First-principles data

formula, space group, system, experiment, functional, remark, result
Ba8In8O19, Cm, "Ba vacancy, crystallographic site 4b, atomic coordinates (0.02, 0.36, 0.99)", -, r2SCAN with HSE06 band edges, further charges may be stable, transition level above valence band (0/-2) 1.23 eV; transition level below conduction band (0/-2) 1.29 eV
HfSiO4, I41/amd, F on O's site next to P on Si's site, -, r²SCAN, some electrons of F_O–P_Si(-6) may be the host's own; F_O–P_Si(-6) may not be converged; the host may rearrange around F_O–P_Si(-6), transition level above valence band (-4/-6) 5.99 eV
Al, Fm-3m, "(111) surface, ending in Al over Al", "work function 4.25 eV (fcc, (111) face)", r²SCAN, -, work function 4.09 eV
BaGe2, Pnma, "(101) surface, ending in Ge over BaGe3", -, r²SCAN, -, calculated gap at face 0.66 eV